First-principles data

Within GGA-PBE, RbLuSe2 [No. 166] (+3% uniaxial strain parallel to [0001]) (remark: without LO-TO splitting) is found to have a highest-frequency Γ mode without LO–TO splitting of 169 cm-1.
WCo2Si [No. 225] was studied in AM05, where its density of states N(E) averaged over approximately EF ± 0.2 eV equals 1.426 states/eV per atom, its Fermi-surface average of vF equals 2.009 10⁵ m/s, its DOS spin polarization near EF equals -40.43 % and its largest on-site spin moment equals 0.341 μB.
KAgGeF6 [No. 216] was studied in PBE+D3(BJ), where its me* equals 0.51 m_e.
An ultrathin sheet of WRe2S3Se3 (in-plane strain: +1%, biaxial) was studied in GGA-PBEsol, where its energy difference ΔE with respect to the unstrained lattice equals 2.313 meV/atom and its mean normal membrane stress (tension positive) equals 1.293 N/m.
Within PBE+U, an ultrathin sheet of CdMnCl4 (uniaxially strained in-plane by -1%, normal to a shortest lattice vector) is found to have a valence band maximum below the vacuum level of 7.29 eV.
Within GGA-PBE, Ni2Cu3 [C2/m] (+1% biaxial strain in the (001) plane) is found to have an energy difference ΔE with respect to the unstrained lattice of 1.447 meV/atom and an average in-plane stress (tensile positive) of 2.180 GPa.
MgZn2O3 [No. 12] (+1.6% uniaxial strain parallel to [100]) was studied in PET-OMat-S (machine-learned potential), where its energy difference ΔE with respect to the unstrained lattice equals 1.466 meV/atom and its uniaxial normal stress (compression negative) equals 2.941 GPa.
TiSi2O6 [No. 5] (-0.75% biaxial strain parallel to (001)) was studied in PET-MAD-S 1.6 (machine-learned potential), where its lowest zone-center optical phonon frequency (negative if imaginary) equals 65.89 cm-1.
RuCoSnAl [No. 99] (+2% biaxial strain parallel to (001)) was studied in r²SCAN, where its magnetization M equals 0.15 Bohr magnetons per atom.
Within GGA-PBE, tetragonal barium titanate is found to have a cell volume per atom of 13.4 Å3/atom. As measured, BaTiO3 (P4mm) has a volume of 12.81 Å³/atom (298 K, diffraction).
Al4PAs2Sb [No. 25] was studied in GW (G0W0 from PBE), where its calculated bandgap energy equals 1.35 eV.
Pt2Mo-type MoNi2 [Immm] (+2% biaxial strain in the (001) plane) was studied in GGA-PBE, where its density of states N(E) averaged over approximately EF ± 0.2 eV equals 0.755 states/eV per atom, its Fermi-surface average of vF equals 3.802 10⁵ m/s, its energy difference ΔE with respect to the unstrained lattice equals 12.53 meV/atom and its average in-plane stress (tensile positive) equals 8.307 GPa.
Within SCC-DFTB (tight binding), silicon (Si) [No. 206] is found to have a cell volume per atom of 18.5 Å3/atom. Measurements on Si (Ia-3) find a volume of 18.26 Å³/atom (diffraction).
Within GGA-PBE, Pb4Sn2S4TeSe [No. 38] is found to have a unit-cell edge length a of 6.038 angstrom, a b-axis lattice constant of 6.043 angstrom, a c-axis length of 19.48 angstrom, a density ρ of 6.548 g/cm^3, a ⟨dNN⟩ of 2.830 angstrom and a smallest first-neighbour distance of selenium of 3.025 angstrom.
Within PBE+U, VReO4 [No. 63] is found to have a formation energy per atom of -2.23 eV per atom.
zirconium nitride (ZrN) [No. 194] was studied in MACE-MPA-0 (machine-learned potential) (remark: without LO-TO splitting), where its highest-frequency Γ mode without LO–TO splitting equals 375 cm-1.
Within r²SCAN, gamma-TiCu [P4/nmm] (+1.5% uniaxial strain along [110], other dimensions held) is found to have a density of states N(E) averaged over approximately EF ± 0.2 eV of 0.582 states/eV per atom, a Fermi-surface average of vF of 3.871 10⁵ m/s, an energy difference ΔE with respect to the unstrained lattice of 1.805 meV/atom and a uniaxial normal stress (compression negative) of 3.665 GPa.
Sc3AlN4 [No. 123] (+1.2% uniaxial strain parallel to [110]) was studied in GGA-PBEsol, where its lowest zone-center optical phonon frequency (negative if imaginary) equals -140.6 cm-1.
Within HSE06, BaAl2HfO6 [No. 123] is found to have a calculated direct gap Eg,dir of 4.063 eV.
Within WC, zinc-blende ZnSe [No. 216] (biaxially strained by +2% in the (111) plane, cell otherwise fixed) is found to have a calculated direct gap Eg,dir of 0.964 eV. When unstrained ZnSe (F-43m) is measured, the band gap is 2.7 eV (bulk).
Ga2LuAlO6 [No. 146] was studied in GGA-PBE, where its elastic stiffness coefficient c13 equals 93.86 GPa, its elastic stiffness coefficient c33 equals 251.3 GPa, its elastic stiffness coefficient c44 equals 73.11 GPa, its Hill-averaged Poisson ratio equals 0.304, its polycrystalline longitudinal sound velocity equals 6.353 km/s and its transverse acoustic velocity vT in polycrystalline form equals 3.372 km/s.
Within MACE-MPA-0 (machine-learned potential), BaSrNb2O6 [No. 123] is found to have an elastic stiffness coefficient c44 of 53.97 GPa, a Hill-averaged Poisson ratio of 0.308, a polycrystalline longitudinal sound velocity of 6.537 km/s, a transverse acoustic velocity vT in polycrystalline form of 3.446 km/s and a Debye temperature ΘD from the average sound velocity of 476.8 K.
Within PBE+D3(BJ), InGaS2 [No. 187] is found to have an elastic stiffness coefficient c13 of 12.26 GPa, an elastic stiffness coefficient c33 of 36.24 GPa, an elastic stiffness coefficient c44 of 10.14 GPa and a Hill-averaged Poisson ratio of 0.256.
Within LAK, In2AlSb3 [No. 156] is found to have a cell volume per atom of 35.1 Å3/atom.
cotunnite-type strontium hydride was studied in vdW-DF-C09, where its Hill-averaged shear modulus GH equals 27.00 GPa, its VRH Young's modulus equals 65.96 GPa, its Hill-averaged Poisson ratio equals 0.222, its polycrystalline longitudinal sound velocity equals 4.686 km/s and its transverse acoustic velocity vT in polycrystalline form equals 2.803 km/s.
ScVNb2O8 [No. 21] was studied in r²SCAN, where its formation energy per atom equals -3.07 eV per atom.
MgCdSn2O6 [No. 146] (+1% biaxial strain parallel to (0001)) was studied in MACE-MPA-0 (machine-learned potential), where its energy difference ΔE with respect to the unstrained lattice equals 2.436 meV/atom and its average in-plane stress (tensile positive) equals 3.094 GPa.
In8SeSTe6 [No. 35] (+3% [001] uniaxial strain, lateral dimensions fixed) was studied in GGA-PBE, where its energy difference ΔE with respect to the unstrained lattice equals 2.659 meV/atom and its uniaxial normal stress (compression negative) equals 0.852 GPa.
Within PET-OMAD-S (machine-learned potential), HgGaAlTe4 [No. 82] is found to have a formation energy per atom of -0.29 eV per atom.
Cr3Si-type Mo3Pt was studied in GGA-PBEsol, where its cell volume per atom equals 15.2 Å3/atom. Experimentally, it has a volume of 15.50 Å³/atom (diffraction).
Within PBE+D3(BJ), VAsCl [No. 38] is found to have a longest Cl–X distance (X = first-shell neighbor) of 2.387 angstrom.
YNbO4 [P2/c] (+2% biaxial strain in the (010) plane) was studied in RPBE, where its cell volume per atom equals 13.1 Å3/atom. Measurements on unstrained YNbO4 (C2/c) find a volume of 12.36 Å³/atom (diffraction).